Task: estimate the PBEsol result for Ta3MoCo2 in Fmm2.
Answer: ΔH_f -0.2 eV/atom

Task: estimate the MACE-MPA-0 (machine-learned potential) result for YLuAl2O6 in #146.
Answer: ΔH_f -3.3 eV/atom

Task: estimate the MACE-MPA-0 (machine-learned potential) result for CoPtGeSi in #4.
Answer: ΔH_f -0.3 eV/atom

Task: estimate the PBE+D3 result for LiAg2 in #164.
Answer: ΔH_f -0.1 eV/atom

Task: estimate the PBE result for Ge2Sc3SbSe4Te4 in #21.
Answer: ΔH_f -0.7 eV/atom

Task: estimate the r²SCAN result for MgZnHf4N6I2 in #139.
Answer: ΔH_f -1.3 eV/atom

Experiment gives NaTaO3 (orthorhombic perovskite, Pnma) a formation enthalpy of -1378 kJ/mol (powder, 298 K, oxide melt solution calorimetry with thermochemical cycle).
Q: What does PBEsol give for sodium metatantalate (NaTaO3) in #161 (remark: doubtful: it includes the strain energy of another functional's geometry)?
A: The ΔH_f is -2.7 eV/atom.

Q: What does PBEsol give for TaNb2C3 in #164?
A: The ΔH_f is -0.7 eV/atom.

Task: estimate the PBEsol result for Nb3C2N in P6322.
Answer: ΔH_f -0.8 eV/atom

Task: estimate the PBEsol result for Cd3ZnTe3S in #160.
Answer: ΔH_f -0.4 eV/atom

Q: What does PBE give for Al2CS in #166?
A: The ΔH_f is -0.4 eV/atom.

Task: estimate the LDA result for SrZrPd2Sb2 in R3m (remark: doubtful: it includes the strain energy of another functional's geometry).
Answer: ΔH_f -0.9 eV/atom

Task: estimate the PBEsol result for GaAl2N3 in #36.
Answer: ΔH_f -1.2 eV/atom

Q: What does PET-OMat-S (machine-learned potential) give for ordered Ge1.5Si1.5N4 in #9?
A: The ΔH_f is -0.6 eV/atom.

Task: estimate the PBE result for Li4GeS3O in #36.
Answer: ΔH_f -1.2 eV/atom

Q: What does PBEsol give for HfTa2Mo3C6 in #6?
A: The ΔH_f is -0.4 eV/atom.

Task: estimate the r2SCAN+rVV10 result for a free-standing 2D crystal of MoReS3Se in #6 (1 layer) (remark: doubtful: it includes the strain energy of another functional's geometry).
Answer: ΔH_f -0.6 eV/atom

Q: What does PET-OMat-S (machine-learned potential) give for In2GaAl3SbAs5 in #8?
A: The ΔH_f is -0.3 eV/atom.

Task: estimate the PBEsol result for Te8S in #5.
Answer: ΔH_f 0.0 eV/atom

Task: estimate the PET-MAD-S 1.6 (machine-learned potential) result for Al12As9SbP2 in #6.
Answer: ΔH_f -0.6 eV/atom

Q: What does PET-OMat-S (machine-learned potential) give for Nb2W2S5Te2Se in Pm (remark: doubtful: it includes the strain energy of another functional's geometry)?
A: The ΔH_f is -0.7 eV/atom.

Q: What does revPBE give for NaBiO2 in #15?
A: The ΔH_f is -1.3 eV/atom.

Task: estimate the rev-vdW-DF2 result for SnGeSeTe in #11.
Answer: ΔH_f -0.2 eV/atom

When TiO2 (phase not stated) is measured, the formation enthalpy is -218 kcal/mol (291 K, crystalline).
Q: What does LDA give for titanium(IV) oxide(B) in #12 (remark: doubtful: it includes the strain energy of another functional's geometry)?
A: The ΔH_f is -3.4 eV/atom.